DFT results

| Compound | Symmetry | System | Method | Remark | Volume [Å³/atom] | expt. |
|---|---|---|---|---|---|---|
| orthorhombic Ti₆MoCu | No. 65 | - | EAM (force field) | - | 17 | - |
| CdV2O4 | Cmcm | - | PBEsol | not the ground state | 10 | CdV2O4 (Fd-3m): volume = 11.74 Å³/atom (diffraction) |
| Co2Cu3Al4 | Pmmm | - | PET-OMat-S (machine-learned potential) | - | 15 | - |
| rhombohedral C₂GeSi | No. 160 | at 4 GPa | rev-vdW-DF2 | - | 12 | - |